Computed values

## TiRh7 (Fm-3m), +2% biaxial strain in the (001) plane
HSEsol results
theoretical VBM–CBM gap: 0.00 eV

## Ag₂GeS₃ (Cmc2₁, No. 36)
HSE06 results
theoretical VBM–CBM gap: 1.56 eV
expt.: band gap 1.98 eV (optical absorption edge)

## wurtzite GeSi (P6₃mc, No. 186), (0001)-plane biaxial strain: +2.4%
mBJ results
theoretical VBM–CBM gap: 0.75 eV
expt.: Si0.5Ge0.5 (alloy, amorphous): optical gap 1.43 eV (film, hydrogenated a-Si,Ge:H, about 50 at.% Ge, magnetron sputtered, Tauc plot)

## AlAs₃Ga₃P (R3m, No. 160), lattice parameters set to In₃AlPAs₃ values
r2SCAN0 results
theoretical VBM–CBM gap: 1.46 eV

## Al₃BP₄ (Cm, No. 8)
MVS results
theoretical VBM–CBM gap: 1.31 eV

## Ag₂BaS₃SeSi (P1, No. 1)
AM05 results
theoretical VBM–CBM gap: 0.83 eV

## Al₂InLi₃Y₆ (Immm, No. 71)
HSE06 results
theoretical VBM–CBM gap: 0.00 eV

## InSb, +1.2% [001] uniaxial strain
PBE0 results
theoretical VBM–CBM gap: 0.85 eV
expt.: unstrained InSb (sphalerite, F-43m): band gap 0.18 eV (at Γ)